PBE run on trigonal ordered W0.25Mo0.75Se1.25Te0.75 [No. 156] (remark: doubtful: it includes the strain energy of another functional's geometry) finished: heat of formation = -0.42 eV/atom
GW (G0W0@PBE) run on orthorhombic CsNbO3 (caesium niobate) [No. 38] finished: calculated lowest direct band-gap energy E_dir = 6.391 eV
PBEsol run on TiO2 [I4/m] finished: cell parameter a = 8.669 Å, unit-cell parameter c = 3.767 Å, theoretical density = 3.747 g/cm^3, average nearest-neighbor distance = 1.846 Å [experiment: a = 10.18, c = 2.97 Å (TiO2-H (hollandite)), density 3.46 g/cm³ (hollandite TiO2(H))]
PBEsol run on orthorhombic PbSi5Ge6 [No. 25] (remark: doubtful) finished: DOS within ~0.4 eV of E_F = 0.075 states/eV per atom
PBEsol run on tetragonal ordered Cs0.5Na0.5NbO3 [No. 123] finished: VRH shear modulus G = 108.5 GPa, Hill Young's modulus E_H = 272.3 GPa, elastic tensor component C11 = 335.6 GPa, elastic tensor component C12 = 139.9 GPa, elastic tensor component C13 = 83.38 GPa
PBEsol run on orthorhombic In3PSb2 [No. 44] finished: distance from Sb to its farthest first-shell neighbor = 2.824 Å
HSE06@PBE run on monoclinic ordered Sn0.5Si0.5O2 [No. 3], +1% biaxial strain in the (001) plane finished: calculated lowest direct band-gap energy E_dir = 4.438 eV
PBE+D3(BJ) run on orthorhombic AlB3N4 [No. 25], at 1.5 GPa finished: atomic volume = 9.5 Å^3/atom
PBE run on Sb2Te3 (antimony tritelluride), atomically thin sheet (remark: without LO-TO splitting) finished: ω_max(Γ) = 170 cm-1
LDA run on monoclinic SrSnO2 [No. 11] finished: softest optical mode frequency at q = 0 (negative if unstable) = 56.10 cm-1
PBEsol run on B3 aluminium phosphide finished: one-third of the trace of the high-frequency dielectric tensor = 8.334, orientationally averaged refractive index in the long-wavelength limit = 2.887, optical anisotropy Δn (n_e − n_o) = 0.000 [experiment: electronic permittivity 7.5 (zinc-blende), refractive index 3 (zincblende, 300 K)]
HSE06@PBE run on NaYS2 [R-3m] finished: calculated E_g = 3.42 eV [experiment: NaYS2 (R-3m): band gap 4.01 eV (doped, band edge in photoluminescence excitation)]
r2SCAN+D3(BJ)-ATM run on tetragonal Ba2AlSbO6 [No. 123] finished: heat of formation = -2.70 eV/atom
PBEsol run on hexagonal NbMoPt6 [No. 187], -1% uniaxial strain along [0001] finished: DOS within ~0.2 eV of E_F = 0.610 states/eV per atom, energy relative to the unstrained structure = 1.864 meV atom⁻¹, tension-positive uniaxial stress = -3.654 GPa
r2SCAN run on Ta2Ir3Pt3B2 [P4mm] finished: heat of formation = -0.30 eV/atom
PBE run on tetragonal ordered Ga0.8Al0.2P [No. 82], on the lattice of Ga4AlAs5 finished: calculated lowest direct band-gap energy E_dir = 1.157 eV
PBE run on monoclinic YMn2O4 [No. 15], +2% biaxial strain in the (001) plane (remark: not the ground state) finished: direction-averaged hole mass m_h (harmonic mean) = 1.828 m₀, largest on-site spin moment = 4.400 μB, energy relative to the unstrained structure = 6.687 meV atom⁻¹, half-trace of the in-plane stress tensor (compression negative) = 4.163 GPa
PBEsol run on L12 MnZn3, spins ferromagnetic (remark: doubtful: it includes the strain energy of another functional's geometry) finished: heat of formation = -0.03 eV/atom
PBEsol run on orthorhombic ordered Sc0.5In0.25Ga0.25N [No. 47] finished: heat of formation = -0.98 eV/atom
r2SCAN+D4 run on tellurium-I, -1% biaxial strain in the (0001) plane finished: atomic volume = 34.1 Å^3/atom [experiment: unstrained Te (P3121): volume 33.94 Å³/atom (diffraction)]
PET-OMat-S (machine-learned potential) run on InAlP2 [F-43m] finished: energy relative to the P-4m2 ordering = 15.60 meV atom⁻¹
LDA run on CoNiSn4 [R-3m] finished: heat of formation = -0.22 eV/atom
r2SCAN run on TiMo2SiC4 [P3m1], P3m1 order with 40% unlike pairs finished: DOS within ~0.4 eV of E_F = 0.560 states/eV per atom, energy relative to the P3m1 ordering with 20% unlike pairs = 38.30 meV atom⁻¹
LDA+U run on cubic perovskite potassium manganese trifluoride [No. 221] finished: net magnetic moment μ = 0.00 μB/atom